Compound  Space group  Functional  Remark  Result  observed
KPO3  R3m, rhombohedral  r2SCAN meta-GGA  -  calculated min. direct gap 5.72 eV  -
VK4Sb3O12  R-3m, rhombohedral  HSE06 hybrid DFT  -  calculated min. direct gap 3.32 eV  -
CuB4S2  F23, cubic  r2SCANh  -  calculated min. direct gap 2.72 eV; volumetric mass density 3.10 g/cm3; ΔE vs. competing phases -13 meV atom⁻¹  -
TiZnLi2O4  I-42m, tetragonal  HSE06 hybrid DFT  -  calculated min. direct gap 6.18 eV; volumetric mass density 3.58 g/cm3; ΔE vs. competing phases 33 meV atom⁻¹  -
NaK2S3  Amm2, orthorhombic  HSE06 hybrid DFT  -  calculated min. direct gap 2.83 eV  -
GaLaO3  Imma, orthorhombic  r2SCAN+rVV10  -  calculated min. direct gap 4.34 eV  GaLaO3 (orthorhombic perovskite, Pnma): band gap 4.4 eV
RhTeCl  P-3m1, trigonal  r2SCAN+rVV10  -  calculated min. direct gap 1.49 eV  RhTeCl (Cm): band gap 0.7 eV (295 K, transmission EELS onset)
Pb3H2S3Br2  Cm, monoclinic  HSE06 hybrid DFT  -  calculated min. direct gap 1.51 eV  -
AlScCO  P6_3mc, hexagonal  r2SCAN+D4  -  calculated min. direct gap 2.69 eV  -
InSc2NaS4  R-3m, rhombohedral  r2SCAN+rVV10  -  calculated min. direct gap 2.04 eV  -
Pd3K2S4  Fmmm, orthorhombic  HSE06 hybrid DFT  -  calculated min. direct gap 2.18 eV  -
NdNaSe2  R-3m, rhombohedral  HSE06 hybrid DFT  4f levels left out  calculated min. direct gap 3.29 eV  -
WBeBa2O6  R3m, rhombohedral  PBE0  -  calculated min. direct gap 5.77 eV; volumetric mass density 6.66 g/cm3  -
MnLi4H6  Im-3m, cubic  HSE06 hybrid DFT  -  calculated min. direct gap 2.76 eV  -
Sc2CuKSe4  Cmcm, orthorhombic  r2SCAN+rVV10  -  calculated min. direct gap 0.97 eV  -
tetragonal BiOI  P4/nmm  HSE06 hybrid DFT  -  calculated min. direct gap 2.61 eV  smallest direct gap 1.94 eV (298 K, optical absorption)